DFT results

| Formula | Space group | System | Method | Result | expt. |
|---|---|---|---|---|---|
| GaAuRb2Cl6 | No. 225 | - | HSEsol | computed smallest direct gap 0.55 eV; crystal density 4.25 g cm⁻³; signed distance to the hull of all other phases (positive above) 136 meV per atom | - |
| Zr2Hf3BSb3 | No. 193 | compare: elements | PBEsol | PBEsol equilibrium volume 19.14 Å3/atom; energy of formation ΔEf (GGA-PBEsol) -0.764 eV/atom | - |
| Ru2FeSr3O9 | No. 123 | - | r2SCAN | net magnetization 0.62 μB per atom | - |
| Mg2CaN2 | No. 164 | - | PBE | average volume per atom 13.4 Å3/atom | - |
| amakinite (FeO2H2) | - | compare: mixture | RPBE | formation energy computed using the RPBE functional -0.790 eV/atom; RPBE max. site moment 3.49 Bohr magnetons | formation enthalpy -568 kJ/mol (CdI2 type, 298 K) |
| Fe2Ti4Ge3 | No. 38 | - | PBE | largest atomic magnetic moment 1.67 Bohr magnetons; Js 0.00 T; magnitude of the spin polarization at the Fermi level 0.0 %; energy of the lowest non-ferromagnetic order relative to the ferromagnetic state -15 meV per magnetic atom | - |
| CdPo | No. 216 | - | r2SCAN | average volume per atom 38.5 Å3/atom | volume 37.01 Å³/atom (diffraction) |
| Pt2GdSi2 | No. 129 | - | PBE | average volume per atom 17.6 Å3/atom | volume 17.17 Å³/atom (diffraction) |
| LiAlVF6 | P-31c | - | r²SCAN+U | average volume per atom 10.0 Å3/atom | - |
| RhPb | P-62m | - | r2SCAN | crystal density 12.24 g cm⁻³; signed distance to the hull of all other phases (positive above) -34 meV per atom; E_coh 4.28 eV/atom; D(EF) 0.28 per eV per atom | - |
| PaP2 | No. 129 | - | r2SCAN | bulk modulus B 129 GPa | - |
| Fe2N2H6S3 | No. 155 | - | r2SCAN | energy of the lowest non-altermagnetic order relative to the lowest altermagnetic order 3.1 meV per magnetic atom; maximum altermagnetic spin splitting 0.07 eV | - |
| MnRhSbO6 | P42nm | - | r²SCAN+U | average volume per atom 10.5 Å3/atom | - |
| Cr2WSi6 | No. 69 | - | r2SCAN | G 191.2 GPa; E 444 GPa | - |
| AuKTe | No. 194 | - | PBE | crystal density 6.13 g cm⁻³; E_coh 2.79 eV/atom; D(EF) 0.03 per eV per atom | - |
| RhTeBr | No. 10 | - | r²SCAN+rVV10 | largest atomic magnetic moment 0.57 Bohr magnetons; Js 0.00 T; magnitude of the spin polarization at the Fermi level 0.0 %; energy of the lowest non-ferromagnetic order relative to the ferromagnetic state -8.8 meV per magnetic atom | - |